Computed values

Crystal  Space group  Theory  Volume [Å³ per atom]  measured
La3TiP5  P6_3/mcm, #193  r²SCAN  21.5  -
Ag8OF6  R-3, #148  r²SCAN  14.9  -
La(CN2)F  Cmcm  r²SCAN  13.3  -
HgCdS2  R3m, #160  r²SCAN+rVV10  25.3  -
BaCO3  R3m, #160  r²SCAN  15.0  BaCO3 (Pnma): volume 15.22 Å³/atom (diffraction)
Ba2ZnAsN  P2_1/m, #11  r²SCAN+rVV10  25.7  -
CuFe2InSe4  I-42m, #121  r²SCAN  23.5  -
alpha-cristobalite SiO2  -  r²SCAN  14.3  volume 14.27 Å³/atom (296 K, diffraction)
Mg3Ge6Sb8  P4_332, #212  r²SCAN+rVV10  29.6  -
pseudowollastonite-type BaGeO3  C2/c, #15  r²SCAN  18.3  -
ZnNi4O5  Immm, #71  r²SCAN+U  9.3  -
InSbS3  C2/m, #12  r²SCAN+rVV10  24.4  -
KCu3S2  C2/m, #12  r²SCAN  17.8  volume 18.23 Å³/atom (diffraction)
TaVO4  P2_1/c, #14  r²SCAN+U  11.1  -
Ti5C4O  R-3m, #166  r²SCAN  10.1  -
Na2Li2B2O5  Cmcm, #63  r²SCAN  9.9  volume 10.07 Å³/atom (296 K, diffraction)